crystal	space group	system	method	result	lab value
trigonal CoNiW2P4	P-3m1, no. 164	at 1.5 GPa	DFT-LDA	density of states N(E) averaged over approximately E_F ± 0.2 eV 0.306 states/eV per atom	-
AlN	F-43m	at 6 GPa	DD-PBE0	computed minimum direct band gap 6.308 eV	AlN (F-43m): smallest direct gap = 5.93 eV (film, spectroscopic ellipsometry)
tetragonal CrZn3	I4/mmm, no. 139	spins ferromagnetic	r2SCAN meta-GGA	net spin moment 0.85 μB/atom	-
tetragonal Y2Ni4AlSi3	P-4m2, no. 115	-	DFT (PBEsol)	density of states N(E) averaged over approximately E_F ± 0.2 eV 0.543 states/eV per atom	-
monoclinic Mg2VTaN4	P2/m, no. 10	-	DFT (PBEsol)	formation energy -1.20 eV/atom	-
cubic MoGa12	Im-3, no. 204	-	PET-OMat-S (machine-learned potential)	formation energy -0.03 eV/atom	-
rhombohedral Cs3RhCl6	R-3, no. 148	-	optB88-vdW	CBM effective mass 1.21 m0	-
rhombohedral CoAg2Al2	R3m, no. 160	spins ferromagnetic	DFT (PBEsol)	atomic volume 14.7 Å3/atom	-